Formula, Space group, Case, Method, Volume [Å³ per atom], observed
ordered AlP₀.₅Sb₀.₅, P4̄m2, -, r²SCAN+rVV10, 24.5, -
LiNbO3, Pna21, -, SevenNet-l3i5 (machine-learned potential), 11.4, LiNbO3 (R3c): volume = 10.55 Å³/atom (diffraction)
BeBrCl, Ima2, "ε_[001] = +1%, uniaxial", r²SCAN+D3(BJ), 24.3, -
AsBrMg₂, R3m, -, SevenNet-0+D3(BJ) (machine-learned potential), 28.0, -